| formula | symmetry | system | theory | remark | mean atomic volume [Å^3/atom] | lab value |
|---|---|---|---|---|---|---|
| tetragonal Mn₂FeCo | #123 | uniaxial strain ε = +1% along [001] | MEAM (force field) | - | 12 | - |
| α-NaS | - | - | PET-OMAD-S (machine-learned potential) | - | 22 | NaS (R-3m): volume = 26.23 Å³/atom (diffraction) |
| cubic CsTlCl₃ | #225 | uniaxial strain ε = +2% along [110] | rSCAN | - | 35 | - |
| rhombohedral Ba₂BiTaO₆ | - | +0.8% isotropic strain within the (0001) plane | DFT-r2SCAN | - | 16 | - |
| hexagonal HfMo₂N₃ | #187 | - | MACE-MPA-0 (machine-learned potential) | - | 11 | - |
| Ag2AuAsCl6 | Fm-3m | - | DFT-PBEsol | - | 24 | - |
| ScNbGe2 | Pmn21 | +1.5% biaxial strain in the (100) plane | MACE-MPA-0 (machine-learned potential) | - | 18 | - |
| tetragonal ordered Hf₀.₅Zr₀.₅O₂ | #115 | - | DFT (LDA) | - | 11 | - |
| ReGe2 | I4/mmm | - | optB86b-vdW | - | 15 | - |
| HfSnGe4Si2O16 | Cm | -1% biaxial strain in the (100) plane | DFT-PBEsol | - | 10 | - |
| cubic Rb₃BiCl₆ | #225 | - | MACE-MPA-0+D3(BJ) (machine-learned potential) | - | 38 | - |
| MoReSTe3 | P3m1 | at 2 GPa | r2SCAN+D3(BJ) | - | 22 | - |
| monoclinic HgCd₇S₆Se₂ | #8 | - | SevenNet-l3i5+D3(BJ) (machine-learned potential) | - | 26 | - |
| tetragonal CdSnO₂ | #129 | - | PBE+D3(BJ) | - | 16 | - |
| rhombohedral Pb₂Si₃CGe₄ | #160 | pressurized to 4.5 GPa | DFT-PBEsol | - | 21 | - |
| tetragonal TlAgSe | #123 | pressurized to 15 GPa | PET-MAD-S 1.6 (machine-learned potential) | - | 23 | TlAgSe (Pnma) at ambient pressure: volume = 25.11 Å³/atom (diffraction) |
| Cd2ZnTe3 | P3m1 | -1.2% biaxial strain in the (0001) plane | PET-OMat-S (machine-learned potential) | - | 34 | - |
| orthorhombic Ti₂ZrVSi₄ | #47 | - | PET-OMAD-S (machine-learned potential) | - | 15 | - |
| tetragonal HfZr₂GeO₈ | #82 | +0.5% isotropic strain within the (001) plane | MACE-MPA-0 (machine-learned potential) | - | 11 | - |
| WMoO6 | Pmm2 | - | PET-OMat-S (machine-learned potential) | - | 14 | - |
| tetragonal ZnSnS₂ | #129 | pressurized to 2 GPa | rev-vdW-DF2 | - | 23 | - |
| Ruddlesden-Popper Sr2SnO4 | I4/mmm | - | rigid-ion Morse (force field) | - | 15 | - |
| NiAs-type MnN | - | - | DFT-PBE | not the ground state | 8 | - |
| orthorhombic ScTaCd₂As₂ | #22 | - | DFT-PBEsol | - | 18 | - |
| rhombohedral Na₂TaNbO₆ | #146 | -3% isotropic strain within the (0001) plane | SevenNet-0+D3(BJ) (machine-learned potential) | - | 12 | - |
| rhombohedral Mn₃RuGe₄ | #146 | pressurized to 4 GPa | DFT-PBE | - | 14 | - |
| trigonal In₄Ga₂PAs₅ | #156 | pressurized to 1.5 GPa | DFT (LDA) | - | 25 | - |
| rhombohedral Hg₄MgSeTe₄ | #160 | - | r2SCAN+D3(BJ) | - | 33 | - |
| monoclinic ordered Sn₀.₅Si₀.₅O₂ | #4 | uniaxial strain ε = +3.6% along [100] | rigid-ion Morse (force field) | doubtful: it relaxed to a cell whose proportions differ from the given one's by over 8% | 15 | - |
| monoclinic SnSi₂ | #8 | - | PET-OMat-S (machine-learned potential) | - | 25 | - |
| tetragonal IrCo₂Cu₂Al₁₀ | #99 | +2% isotropic strain within the (001) plane | PET-OMAD-S (machine-learned potential) | - | 16 | - |
| trigonal ordered Cd₀.₅Zn₀.₅Te | #164 | - | optB88-vdW | - | 31 | - |